Computed values

A15 Ta3Au (space group Pm-3n) was studied in MACE-MPA-0 (machine-learned potential) (remark: without LO-TO splitting), where its highest Γ-point phonon frequency equals 88 cm⁻¹.
Within r2SCAN, wurtzite-derived Mg2SbN3 (space group Cmc21) (uniaxial strain ∥ [001]: -2.4%) (remark: without LO-TO splitting) is found to have a highest Γ-point phonon frequency of 755 cm⁻¹.
Within MACE-MPA-0 (machine-learned potential), Sn2GePb7 (space group R3m) (remark: without LO-TO splitting) is found to have a highest Γ-point phonon frequency of 146 cm⁻¹.
Within PBEsol, ordered RbAuSe0.5Te0.25S0.25 (space group Imm2) (remark: without LO-TO splitting) is found to have a highest Γ-point phonon frequency of 330 cm⁻¹.
Within PET-OMat-S (machine-learned potential), Ti4FeNi (space group P4/mmm) (remark: without LO-TO splitting) is found to have a highest Γ-point phonon frequency of 329 cm⁻¹.
Within PET-OMat-S (machine-learned potential), Sr2MgAg (space group R3m) (remark: without LO-TO splitting) is found to have a highest Γ-point phonon frequency of 225 cm⁻¹.
MgHfIrGa (space group F-43m) was studied in PET-OMAD-S (machine-learned potential) (remark: without LO-TO splitting), where its highest Γ-point phonon frequency equals 296 cm⁻¹.
α-O (space group C2/m) was studied in rev-vdW-DF2 (remark: without LO-TO splitting), where its highest Γ-point phonon frequency equals 1551 cm⁻¹.
In the lab, unstrained CoSi (B20 cubic, P213) shows a highest zone-centre phonon of 423.4 cm⁻¹ (single crystal, 40 K, inelastic neutron scattering). Within PBEsol, CsCl-type CoSi (space group Pm-3m) (+2.25% shear strain between [001] and [110]) (remark: without LO-TO splitting) is found to have a highest Γ-point phonon frequency of 304 cm⁻¹.
AlBr2I (space group P-1) (pressure: 2 GPa) was studied in r²SCAN+D3(BJ) (remark: without LO-TO splitting), where its highest Γ-point phonon frequency equals 456 cm⁻¹.
Bi3S3O2 (space group I4/mmm) ((001) biaxial strain, ε∥ = +2.4%, ε⊥ = 0) was studied in r²SCAN+D3(BJ) (remark: without LO-TO splitting), where its highest Γ-point phonon frequency equals 515 cm⁻¹.
TiRhPdCu (space group Pmmm) was studied in PBEsol (remark: without LO-TO splitting), where its highest Γ-point phonon frequency equals 243 cm⁻¹.
tetragonal Pt2Si (uniaxial strain ∥ [001]: +1%) was studied in MACE-MPA-0 (machine-learned potential) (remark: without LO-TO splitting), where its highest Γ-point phonon frequency equals 306 cm⁻¹.
Hf2ZrAgN (space group P4/mmm) was studied in PET-OMat-S (machine-learned potential) (remark: without LO-TO splitting), where its highest Γ-point phonon frequency equals 567 cm⁻¹.
Within PBEsol, Ta2AlC MAX phase (space group P63/mmc) (-1% (11-20) biaxial strain) (remark: without LO-TO splitting) is found to have a highest Γ-point phonon frequency of 699 cm⁻¹.
Within PBEsol, niggliite (PtSn) (+0.8% (11-20) biaxial strain) (remark: without LO-TO splitting) is found to have a highest Γ-point phonon frequency of 183 cm⁻¹.
CuSnBi (space group F-43m) (pressure: 1.5 GPa) was studied in PBEsol+D3(BJ) (remark: without LO-TO splitting), where its highest Γ-point phonon frequency equals 132 cm⁻¹.
AgTl4AlSe8 (space group P-42m) was studied in PBEsol (remark: without LO-TO splitting), where its highest Γ-point phonon frequency equals 352 cm⁻¹.
BaAlSnH (space group P3m1) was studied in HSE06 (remark: without LO-TO splitting), where its highest Γ-point phonon frequency equals 1323 cm⁻¹.
Within optB88-vdW, Cr3Si (space group Fm-3m) (remark: doubtful; without LO-TO splitting) is found to have a highest Γ-point phonon frequency of 368 cm⁻¹.
Within PBEsol, KCaAt3 (space group P63/mmc) (remark: without LO-TO splitting) is found to have a highest Γ-point phonon frequency of 230 cm⁻¹.
LiHSe (space group P-1) (fixed InHSe cell) was studied in rVV10 (remark: without LO-TO splitting), where its highest Γ-point phonon frequency equals 4323 cm⁻¹.
KLi2F3 (space group Immm) was studied in HSE06 (remark: without LO-TO splitting), where its highest Γ-point phonon frequency equals 472 cm⁻¹.
Within PBEsol, CdAl3N (space group Pm-3m) (remark: without LO-TO splitting) is found to have a highest Γ-point phonon frequency of 374 cm⁻¹.
NaZnSb (space group P-6m2) was studied in PBEsol (remark: without LO-TO splitting), where its highest Γ-point phonon frequency equals 225 cm⁻¹.
kotulskite (PdTe) ((0001) biaxial strain, ε∥ = +1%, ε⊥ = 0) was studied in HSE06 (remark: without LO-TO splitting), where its highest Γ-point phonon frequency equals 178 cm⁻¹.
Within PBEsol, VSe (space group P63/mmc) (remark: not the ground state; without LO-TO splitting) is found to have a highest Γ-point phonon frequency of 254 cm⁻¹.
As measured, unstrained GaAs (F-43m) has a highest zone-centre phonon of 267.5 cm⁻¹ (zone-centre TO phonon). zinc-blende GaAs (space group F-43m) (+4.5% shear, axes [001] and [110]) was studied in AM05 (remark: without LO-TO splitting), where its highest Γ-point phonon frequency equals 271 cm⁻¹.
CoGaS (space group Pmn21) was studied in HSE06 (remark: without LO-TO splitting), where its highest Γ-point phonon frequency equals 452 cm⁻¹.
Within HSE06, InAl3N3P (space group Amm2) (fixed GaAl3N3P cell) (remark: without LO-TO splitting) is found to have a highest Γ-point phonon frequency of 653 cm⁻¹.
Within r2SCAN, ScCuSi (space group P63/mmc) (-0.8% biaxial strain in the (0001) plane) (remark: without LO-TO splitting) is found to have a highest Γ-point phonon frequency of 375 cm⁻¹.
Within PBEsol, Mo3Ag (space group Immm) (remark: without LO-TO splitting) is found to have a highest Γ-point phonon frequency of 252 cm⁻¹.